Benchmark for C11H8ClN3O (P-1)

Volume. In the lab it is 10.79 Å³/atom (298 K, diffraction). Calculations give 9.98 Å³/atom with r²SCAN+rVV10.